MgPb₃O₄ (P4mm) | rev-vdW-DF2 | D_calc: 7.875 g/cc | mean nearest-neighbor separation: 2.223 Å | lattice parameter a: 4.016 Å | unit cell dimension c: 9.282 Å | mean bond length between the Pb site and its 4 nearest neighbours: 2.341 Å
Sn4As (I4/mmm) | PBE+rVV10L | near-Fermi-level density of states (DOS, window half-width ≈ 0.2 eV): 0.561 states/eV per atom
RuCoIrPtSi₈ (Pmm2), +2.4% biaxial strain in the (001) plane, other dimensions held | r2SCAN | near-Fermi-level density of states (DOS, window half-width ≈ 0.4 eV): 0.299 states/eV per atom | E_strain: 20.67 meV per atom | average in-plane stress (tensile positive): 9.062 GPa
SnSe₂, free-standing 2D crystal | HSE06 | CBM depth below vacuum: 5.1 eV
Ni₃Fe (Fm-3m) | PBE | net magnetic moment μ: 1.1 μB per atom [experiment: Ni3Fe (Cu3Au type, Pm-3m): saturation moment per atom 1.2 μB (0 K, ordered state)]
cubic BaZrO3 (Pm-3m), +2.25% uniaxial strain along [001] | PBE | cell volume per atom: 15 A^3/atom [experiment: unstrained BaZrO3 (Pm-3m): volume 14.73 Å³/atom (diffraction)]
MnCo₇ (P4/mmm), +2% biaxial strain in the (001) plane | MEAM (force field) | cell volume per atom: 11 A^3/atom
Gd₃Y₂Zn₂ (P6₃/mmc) | PBE+U | net magnetic moment μ: 3.4 μB per atom
PdAs2 (I4/mmm), +2.4% biaxial strain in the (001) plane, other dimensions held | PBEsol | near-Fermi-level density of states (DOS, window half-width ≈ 0.2 eV): 0.425 states/eV per atom | mean magnitude of the group velocity on the Fermi surface: 7.695 10⁵ m/s
PbSiGe₂ (R3m), +2.4% uniaxial strain along [0001] | PBE | cell volume per atom: 28 A^3/atom
GaS (I4/mcm), at 2 GPa | LDA | cell volume per atom: 19 A^3/atom [experiment: GaS (P63/mmc) at ambient pressure: volume 21.57 Å³/atom (diffraction)]
NaSH (P4/nmm) | PET-OMAD-S+D3(BJ) (machine-learned potential) | cell volume per atom: 17 A^3/atom
Ga₃AlAs₄ (Amm2), at 8 GPa | LDA | me*: 0.24 m_e
SnGeO2 (P4mm) | rev-vdW-DF2 | directional harmonic mean hole mass ⟨1/mh*⟩⁻¹: 1.134 m_e
Ca₃SnI₈ (P3m1) | LDA | cell volume per atom: 37 A^3/atom
Al₃As₂Sb (I-4m2), I-4m2 order | PBE0@PBE | computed bandgap: 2.4 eV
Sr₆CN₂Se (P4/mmm) | vdW-DF-C09 (remark: doubtful: it includes the strain energy of another functional's geometry) | formation enthalpy: -0.7 eV atom⁻¹
GeSi₁₃ (R3m) | PBEsol | me*: 0.26 m_e
LaYAl₂O₆ (P4/mmm) | MACE-MPA-0 (machine-learned potential) | Voigt–Reuss–Hill shear modulus: 123.3 GPa | VRH Young's modulus: 305.2 GPa | single-crystal elastic constant C11: 333.6 GPa | single-crystal elastic constant C12: 126.9 GPa | single-crystal elastic constant C13: 122.1 GPa | single-crystal elastic constant C33: 338.6 GPa
Tl₅AlBi₆ (I4/mmm) | PET-OMAD-S (machine-learned potential) | wavenumber of the lowest-lying optical phonon at the Brillouin zone centre (negative if imaginary): 21.96 1/cm
LiRuIn₂ (Fm-3m) | SevenNet-0 (machine-learned potential) (remark: without LO-TO splitting) | highest-frequency Γ mode without LO–TO splitting: 239 1/cm
Na₂MnCl₄ (Pbam), +1.5% uniaxial strain along [001] | PBE | net magnetic moment μ: 0.7 μB per atom
rock-salt ZnO (Fm-3m) | PET-OMat-S (machine-learned potential) | Voigt–Reuss–Hill shear modulus: 56.89 GPa | VRH Young's modulus: 152.6 GPa | single-crystal elastic constant C11: 206.4 GPa | single-crystal elastic constant C12: 137.1 GPa | single-crystal elastic constant C44: 79.25 GPa | νH: 0.341 [experiment: ZnO (hexagonal, P63mc): Poisson's ratio 0.358 (polycrystal, 293 K); ZnO (wurtzite, P63mc): Young's modulus 124 GPa (Voigt average from measured single-crystal stiffnesses); ZnO (zincite, P63mc): shear modulus 46.3 GPa (298 K, isotropic average, constant electric field)]
Mn₃Si (Pm-3m) | PW91 | cell volume per atom: 12 A^3/atom [experiment: Mn3Si (Fm-3m): volume 11.71 Å³/atom (diffraction)]